Calculated properties

| Crystal | Symmetry | System | Method | Remark | Result | experimental value |
|---|---|---|---|---|---|---|
| K2CuVS4 (potassium copper vanadium sulfide) | No. 70 | (100) surface plane, 6.7-Å-thick slab | HSE06 hybrid DFT | - | largest local magnetic moment (spin contribution) 2.051 Bohr magnetons | - |
| SrAgCrTe3 (strontium silver chromium telluride) | No. 11 | - | PBEsol+U | - | largest local magnetic moment (spin contribution) 3.724 Bohr magnetons | - |
| MoO2Cl2 | Cc | neutral Cl vacancy (site 2 of 2), 30-atom cell | HISS | doubtful: the result may have an error that comes from the set-up or the analysis | largest local magnetic moment (spin contribution) 0.482 Bohr magnetons | - |
| silica | No. 182 | Re_Si, Re doping level: 25% | HSE06 hybrid DFT | doubtful: differences from other cells or methods may come from unequal k-meshes, smearings or other settings | largest local magnetic moment (spin contribution) 0.805 Bohr magnetons | - |
| BaAgCrTe3 (barium silver chromium telluride) | No. 11 | - | r2SCAN meta-GGA | - | largest local magnetic moment (spin contribution) 3.387 Bohr magnetons | - |
| Rb2LiCrBr6 (rubidium lithium chromium bromide) | No. 164 | - | PBEsol+SOC | - | largest local magnetic moment (spin contribution) 2.912 Bohr magnetons; maximum magnitude of the site-projected orbital moment 0.022 Bohr magnetons | - |
| K2Cu3Ge5O14 | No. 2 | V_O^{0} (site 1 of 7), periodic cell with 48 atoms | r2SCAN meta-GGA | - | largest local magnetic moment (spin contribution) 0.693 Bohr magnetons | - |
| B2 VRu | - | Fe_V, 1 out of 16 | r²SCAN+rVV10 | - | largest local magnetic moment (spin contribution) 3.203 Bohr magnetons | - |
| SrV3O7 | Pmmn | - | r2SCAN meta-GGA | - | largest local magnetic moment (spin contribution) 0.779 Bohr magnetons | - |
| Eu2GeSe4 | No. 4 | - | HSE06 hybrid DFT | - | largest local magnetic moment (spin contribution) 6.946 Bohr magnetons | ordered moment 6.92 μB (for Eu, 2.2 K, saturation magnetisation at 5.5 T) |
| 2H-vanadium diselenide | - | - | DFT-LDA | doubtful: the moment doesn't fit the electron count, so bands are partly filled on this k-mesh | largest local magnetic moment (spin contribution) 1.014 Bohr magnetons | - |
| potassium hexafluoroiridate(IV) | No. 164 | - | DFT-LDA | - | largest local magnetic moment (spin contribution) 0.645 Bohr magnetons | - |
| ZrVTe4 (zirconium vanadium telluride) | No. 10 | nanosheet, 1L | r²SCAN+D3(BJ) | - | largest local magnetic moment (spin contribution) 1.815 Bohr magnetons | - |
| LiTbSe2 | R-3m | (11-20) surface, 4.0 Å film | HISS | - | largest local magnetic moment (spin contribution) 6.000 Bohr magnetons | - |
| CrAsTe | Pca21 | - | SCAN+rVV10 | - | largest local magnetic moment (spin contribution) 3.201 Bohr magnetons | - |
| CsVMo2O8 (cesium vanadium molybdenum oxide) | No. 164 | (10-10) surface plane, 4.9-Å-thick slab | PBEsol+SOC | - | largest local magnetic moment (spin contribution) 0.700 Bohr magnetons; maximum magnitude of the site-projected orbital moment 0.003 Bohr magnetons | - |
| MgSc2MnO6 (magnesium scandium manganese oxide) | No. 148 | - | DFT-LDA | - | largest local magnetic moment (spin contribution) 2.859 Bohr magnetons | - |
| YFeF6 | Fm-3m | (001) surface, 8.2 Å film | HSE06 hybrid DFT | - | largest local magnetic moment (spin contribution) 4.122 Bohr magnetons | - |
| SrMoF6 (strontium molybdenum fluoride) | No. 149 | F_i^{0}, periodic cell with 24 atoms | DFT (PBEsol) | - | largest local magnetic moment (spin contribution) 1.052 Bohr magnetons | - |
| GdTlTe2 (gadolinium thallium telluride) | No. 166 | (11-20) surface plane, 8.8-Å-thick slab | DFT (PBEsol) | - | largest local magnetic moment (spin contribution) 6.790 Bohr magnetons | - |
| Pb3TiO5 (lead titanium oxide) | No. 4 | Al_Pb (site 2 of 3), 1 out of 12 | HSE06 hybrid DFT | doubtful: the result may have an error that comes from the set-up or the analysis | largest local magnetic moment (spin contribution) 0.094 Bohr magnetons | - |
| Sr2IrNiO6 (strontium iridium nickel oxide) | No. 87 | - | HSE06 hybrid DFT | - | largest local magnetic moment (spin contribution) 1.786 Bohr magnetons | - |
| V2Sn3S10 (vanadium tin sulfide) | No. 12 | nanosheet, 1L | HSE03 | doubtful: the cells may be in different spin or electronic states, so their differences needn't come from the stated change | largest local magnetic moment (spin contribution) 1.203 Bohr magnetons | - |
| Sn2NiF6 (tin nickel fluoride) | - | Pt_Ni in a sheet, 1 out of 4 | r2SCAN meta-GGA | - | largest local magnetic moment (spin contribution) 1.755 Bohr magnetons | - |